DFT results

aluminum by PET-OMat-S (machine-learned potential) => volume per atom 16.4 A^3/atom; vs experiment: volume = 16.41 Å³/atom (diffraction)
Sc₂AlN₃ [C2/m] by PBE (remark: without LO-TO splitting) => highest phonon wavenumber at q = 0 (without LO–TO splitting) 652 1/cm